Simulation summary

SnSeS in P1 by r²SCAN+D3(BJ) → calculated band gap 1.00 eV [observed: SnSeS (alloy, P-3m1): band gap = 1.59 eV (nanostructure, diffuse reflectance)]
In4HfGeSi2O14 in Cm by HSEsol → calculated band gap 4.13 eV
Al2Si2O7 in C2/c, (001) face, t_film = 13.2 Å by PBEsol → calculated band gap 4.79 eV
TaNb2WO8 in Cmm2, (010) surface, 7.0 Å film by PBEsol → calculated band gap 0.00 eV